DFT results

Formula, Space group, System, Theory, Result, lab value
MgCdZn2SeS3, "Cm, No. 8", -, r2SCAN+D3(BJ)-ATM, directional harmonic mean hole mass ⟨1/mh*⟩⁻¹ 0.477 m_0; formation energy referenced to the I-42m phases of MgCdZn2Se4 and MgCdZn2S4 4.165 meV per atom, -
spinel ZnRh2O4, -, -, r2SCAN meta-GGA, "wavenumber of the lowest-lying optical phonon at the Brillouin zone centre (negative if imaginary) 170.1 cm-1; Tr(κL)/3 at 300 K 50.63 W/m-K; mean phonon thermal conductivity κph at 300 K, excluding phonon-isotope scattering 52.86 W/m-K", -
SrFe2S4, "I4/m, No. 87", -, HSE03, magnetic moment per atom 0.00 μ_B/atom, -
TiGeO4, "I-4m2, No. 119", "biaxially strained by -3% in the (001) plane, cell otherwise fixed", DFT (PBEsol), calculated Eg^dir 2.833 eV, -
SiO2, "P2_1/c, No. 14", "biaxially strained by -2.4% in the (001) plane, cell otherwise fixed", HISS, calculated electronic band gap 8.72 eV, unstrained SiO2 (amorphous): band gap 9.3 eV (photoconductivity)
hexagonal close-packed Ti, -, under uniaxial strain of +0.5% in the [11-20] direction, AM05, mean atomic volume 16.7 Å³ per atom, unstrained Ti (P63/mmc): volume 17.64 Å³/atom (diffraction)
Pd5Ni, "P4/mmm, No. 123", -, BEEF-vdW, density of states N(E) averaged over approximately EF ± 0.2 eV 1.623 states/eV per atom; spin polarisation in the vicinity of the Fermi level -46.38 %; Voigt–Reuss–Hill shear modulus 54.16 GPa; polycrystalline Young's modulus (Hill) 144.8 GPa; elastic stiffness coefficient c11 229.0 GPa; elastic stiffness coefficient c12 83.51 GPa, -
TiPd5Si4, "P4/mmm, No. 123", using the TiRu5Si4 cell parameters, r2SCAN meta-GGA, density of states N(E) averaged over approximately EF ± 0.2 eV 0.442 states/eV per atom; spin polarisation in the vicinity of the Fermi level 5.89 %; largest local spin magnetic moment μ_spin 0.725 μ_B, -
Al3GaSb2Bi2, Fmm2, "-3% uniaxial strain along [010], other dimensions held", PET-OMat-S (machine-learned potential), strain energy 7.792 meV per atom; uniaxial tensile stress (negative in compression) -2.651 GPa, -
BAl3N2As2, Cm, -, MACE-MPA-0 (machine-learned potential), Voigt–Reuss–Hill shear modulus 46.51 GPa; polycrystalline Young's modulus (Hill) 123.2 GPa; ν_VRH 0.324; longitudinal wave velocity of the polycrystalline aggregate 6.782 km s⁻¹; transverse elastic wave velocity in the polycrystal 3.461 km s⁻¹; Debye temperature derived from elastic moduli 474.4 K, -
RbSrAs, "P4/nmm, No. 129", -, DD-RSH-CAM, calculated Eg^dir 1.899 eV, -
Rb5AgSOTe, P4mm, -, r2SCAN meta-GGA, volumetric mass density 3.240 g/cc; average nearest-neighbor distance ⟨dNN⟩ 2.770 angstrom; a-axis lattice constant 5.915 angstrom; lattice parameter c 10.41 angstrom; mean first-shell distance at the Ag site 2.019 angstrom, -